DFT results

Calculations on LiSrZnF6 (space group P312) (+0.75% biaxial strain in the (0001) plane) with MACE-MPA-0 (machine-learned potential) (remark: without LO-TO splitting) yield a highest phonon wavenumber at q = 0 (without LO–TO splitting) of 401 cm⁻¹.
With r2SCAN, we obtain for copper silver sulfide (space group P6<sub>3</sub>/mmc) (remark: without LO-TO splitting) a highest phonon wavenumber at q = 0 (without LO–TO splitting) of 231 cm⁻¹.
With r2SCAN, we obtain for PtBiTe (space group Pmn21) (remark: without LO-TO splitting) a highest phonon wavenumber at q = 0 (without LO–TO splitting) of 159 cm⁻¹.
Calculations on Cd2 Se1 Te3 Zn2 (space group C2) (using the Zn<sub>2</sub>Cd<sub>2</sub>STe<sub>3</sub> cell parameters) with r2SCAN (remark: without LO-TO splitting) yield a highest phonon wavenumber at q = 0 (without LO–TO splitting) of 211 cm⁻¹.
Calculations on zinc tin diarsenide (space group R3m) with PBEsol (remark: without LO-TO splitting) yield a highest phonon wavenumber at q = 0 (without LO–TO splitting) of 240 cm⁻¹.
Calculations on Ag3 Bi2 Fr1 Rb2 (space group R-3m) with PET-MAD-S 1.6 (machine-learned potential) (remark: without LO-TO splitting) yield a highest phonon wavenumber at q = 0 (without LO–TO splitting) of 167 cm⁻¹.
With SevenNet-0 (machine-learned potential), we obtain for ordered Si<sub>0.5</sub>Sn<sub>0.25</sub>Ge<sub>0.25</sub> (space group Cc) (remark: without LO-TO splitting) a highest phonon wavenumber at q = 0 (without LO–TO splitting) of 430 cm⁻¹.
With r2SCAN, we obtain for HgBe3S3Se (space group R3m) (+2% uniaxial strain along [11-20]) (remark: without LO-TO splitting) a highest phonon wavenumber at q = 0 (without LO–TO splitting) of 645 cm⁻¹.
Calculations on alpha-diarsenic tritelluride (+2% biaxial strain parallel to (001)) with rVV10 (remark: without LO-TO splitting) yield a highest phonon wavenumber at q = 0 (without LO–TO splitting) of 180 cm⁻¹. Experimentally, unstrained As2Te3 (alpha, monoclinic, C2/m) has a highest zone-centre phonon of 200 cm⁻¹ (powder, 300 K, Raman spectroscopy).
Calculations on Mo2 S2 Se1 Te1 (space group Cm) with PET-OMAD-S+D3(BJ) (machine-learned potential) (remark: without LO-TO splitting) yield a highest phonon wavenumber at q = 0 (without LO–TO splitting) of 426 cm⁻¹.
With HSE06, we obtain for PdPtAgAl (space group I4/mmm) (remark: without LO-TO splitting) a highest phonon wavenumber at q = 0 (without LO–TO splitting) of 346 cm⁻¹.
With SevenNet-l3i5 (machine-learned potential), we obtain for Ba1 Ca1 O1 S1 (space group P6<sub>3</sub>mc) (remark: without LO-TO splitting) a highest phonon wavenumber at q = 0 (without LO–TO splitting) of 548 cm⁻¹.
Calculations on HfCuZn2 (space group F-43m) with PBEsol (remark: without LO-TO splitting) yield a highest phonon wavenumber at q = 0 (without LO–TO splitting) of 199 cm⁻¹.
With HSE06, we obtain for Pt2 Sc3 Zn1 (space group P4/mmm) (remark: without LO-TO splitting) a highest phonon wavenumber at q = 0 (without LO–TO splitting) of 309 cm⁻¹.
Calculations on As2 Be2 K1 Li1 (space group P-3m1) with PET-OMAD-S+D3(BJ) (machine-learned potential) (remark: doubtful: it relaxed to a cell whose proportions differ from the given one's by over 8%; without LO-TO splitting) yield a highest phonon wavenumber at q = 0 (without LO–TO splitting) of 551 cm⁻¹.
With r2SCAN, we obtain for Bi2 In2 O1 S5 (space group P1) (-0.75% biaxial strain parallel to (010)) (remark: without LO-TO splitting) a highest phonon wavenumber at q = 0 (without LO–TO splitting) of 472 cm⁻¹.
With HSE06, we obtain for Be1 Hg1 Se3 Zn1 (space group Imm2) (remark: without LO-TO splitting) a highest phonon wavenumber at q = 0 (without LO–TO splitting) of 494 cm⁻¹.
Calculations on rubidium bisulfide (space group P2<sub>1</sub>/m) (under biaxial strain of +1.5% in the (010) plane, other dimensions fixed) with r²SCAN+D3(BJ)-ATM (remark: without LO-TO splitting) yield a highest phonon wavenumber at q = 0 (without LO–TO splitting) of 2658 cm⁻¹.
Calculations on SrSiTeO6 (space group P-6c2) (on the lattice of BaSiTeO6) with r2SCAN (remark: without LO-TO splitting) yield a highest phonon wavenumber at q = 0 (without LO–TO splitting) of 795 cm⁻¹.
With MACE-MPA-0 (machine-learned potential), we obtain for Ag2 Be1 Ge1 O4 (space group I-4) (remark: without LO-TO splitting) a highest phonon wavenumber at q = 0 (without LO–TO splitting) of 741 cm⁻¹.
Calculations on Cl2 Cs1 (space group C2/m) with HSE06 (remark: without LO-TO splitting) yield a highest phonon wavenumber at q = 0 (without LO–TO splitting) of 429 cm⁻¹.
With r2SCAN, we obtain for cubic spinel trigermanium tetranitride (remark: without LO-TO splitting) a highest phonon wavenumber at q = 0 (without LO–TO splitting) of 853 cm⁻¹. Experiment gives it a highest zone-centre phonon of 856 cm⁻¹ (powder, Raman spectroscopy).
With r2SCAN, we obtain for dimagnesium silicate (space group Cmc2<sub>1</sub>) (+2.4% biaxial strain parallel to (001)) (remark: without LO-TO splitting) a highest phonon wavenumber at q = 0 (without LO–TO splitting) of 899 cm⁻¹. Experimentally, unstrained Mg2SiO4 (Fd-3m) has a highest zone-centre phonon of 834 cm⁻¹ (Raman).
Calculations on Au1 Y1 (space group Cmcm) with PET-OMat-S (machine-learned potential) (remark: without LO-TO splitting) yield a highest phonon wavenumber at q = 0 (without LO–TO splitting) of 153 cm⁻¹.
With r2SCAN, we obtain for ordered Zr<sub>2</sub>Sn<sub>0.5</sub>Ge<sub>0.5</sub> (space group Imma) (remark: without LO-TO splitting) a highest phonon wavenumber at q = 0 (without LO–TO splitting) of 252 cm⁻¹.
With PBEsol, we obtain for Hf1 In4 W1 (space group F-43m) (remark: without LO-TO splitting) a highest phonon wavenumber at q = 0 (without LO–TO splitting) of 291 cm⁻¹.
With HSE06, we obtain for Au2 Ba1 Ga1 Ge1 (space group I-4m2) (remark: without LO-TO splitting) a highest phonon wavenumber at q = 0 (without LO–TO splitting) of 167 cm⁻¹.
Calculations on ordered HgSe<sub>0.25</sub>Te<sub>0.75</sub> (space group Pmm2) with r2SCAN (remark: without LO-TO splitting) yield a highest phonon wavenumber at q = 0 (without LO–TO splitting) of 153 cm⁻¹.
Calculations on scheelite-type lutetium vanadate (space group I4<sub>1</sub>/a) (under +3% shear between [100] and [001]) with PBEsol (remark: without LO-TO splitting) yield a highest phonon wavenumber at q = 0 (without LO–TO splitting) of 828 cm⁻¹. As measured, unstrained LuVO4 (I41/a) has a highest zone-centre phonon of 830 cm⁻¹ (Raman).
With PBEsol, we obtain for MnIrPtAl (space group F-43m) (remark: without LO-TO splitting) a highest phonon wavenumber at q = 0 (without LO–TO splitting) of 294 cm⁻¹.
Calculations on Mg1 O1 Sc3 (space group Pm-3m) with LDA (remark: without LO-TO splitting) yield a highest phonon wavenumber at q = 0 (without LO–TO splitting) of 450 cm⁻¹.
Calculations on HfAu2 (space group P6/mmm) with HSE06 (remark: without LO-TO splitting) yield a highest phonon wavenumber at q = 0 (without LO–TO splitting) of 166 cm⁻¹.